First-principles data

Compound  Space group  Case  Theory  Result  experimental value
trigonal AlSiCN  No. 156  -  r2SCAN  largest Pockels coefficient 1.39 pm/V; largest n3r 17.1 pm/V; largest n3r over the permittivity along the field 1.66 pm/V  -
rhombohedral SrCaSe2  No. 166  -  r2SCAN and r2SCAN+rVV10  highest polar longitudinal frequency 255 cm-1  -
rhombohedral BaZr(BO3)2 (barium zirconium borate)  No. 167  n-type conduction  HSE06 with spin–orbit coupling  Seebeck coefficient at 600 K (doping 1e+18 per cm³) -638 μV/K; Seebeck coefficient at 600 K (doping 1e+19 per cm³) -440 μV/K; Seebeck coefficient at 600 K (doping 1e+20 per cm³) -248 μV/K; Seebeck coefficient at 600 K (doping 1e+21 per cm³) -92 μV/K  -
hexagonal SrBi2O6  No. 193  -  r2SCAN  mean longitudinal polar phonon 51 meV  -
triclinic SrAl2(P2O7)2  No. 2  n-type conduction  r2SCAN with spin–orbit coupling  Seebeck coefficient at 600 K (doping 1e+18 per cm³) -527 μV/K; Seebeck coefficient at 600 K (doping 1e+19 per cm³) -330 μV/K; Seebeck coefficient at 600 K (doping 1e+20 per cm³) -150 μV/K; Seebeck coefficient at 600 K (doping 1e+21 per cm³) -41 μV/K  -
monoclinic Ga2Se2S  No. 9  -  r2SCAN  vibrational free energy (50 K) 33 meV/atom; vibrational free energy (100 K) 29 meV/atom; vibrational free energy (200 K) 9 meV/atom; vibrational free energy (298 K) -21 meV/atom; vibrational free energy (600 K) -155 meV/atom; vibrational free energy (1000 K) -393 meV/atom  -
shandite-type Pd3Tl2S2  -  -  PBEsol with spin–orbit coupling  phonon energy below which half of the resistivity at 77 K lies 8.2 meV  -
monoclinic gallium(III) selenide  -  -  r2SCAN  electronic permittivity 6.94; ionic permittivity 3.54; refractive index 2.63; birefringence 0.081; reflectance below the gap 0.202; electronic polarisability 20.0 Å³ per formula unit  Ga2Se3 (F-43m): refractive index 2.7 (Wemple-DiDomenico fit to the index from reflectance below the gap); Ga2Se3 (phase not stated): electronic permittivity 8.9
c-boron arsenide  -  -  r2SCAN with spin–orbit coupling  undoped conductivity over relaxation time (900 K) 0.0042 ×10¹⁸ per Ω m s  -
triclinic HfZrO4 (HZO)  No. 2  hole carriers  PBEsol on HSE06 bands  highest phonon energy 100 meV  -
cubic ZrFeIrAl  No. 216  -  r2SCAN  electronic permittivity 30.9; ionic permittivity 13.4; refractive index 5.56; birefringence 0.000; reflectance below the gap 0.483; electronic polarisability 12.8 Å³ per formula unit  -
triclinic KHSeO3 (potassium hydrogen selenite)  No. 2  hole carriers  HSE06 with spin–orbit coupling  Seebeck coefficient at 600 K (doping 1e+18 per cm³) 766 μV/K; Seebeck coefficient at 600 K (doping 1e+19 per cm³) 568 μV/K; Seebeck coefficient at 600 K (doping 1e+20 per cm³) 369 μV/K; Seebeck coefficient at 600 K (doping 1e+21 per cm³) 170 μV/K  -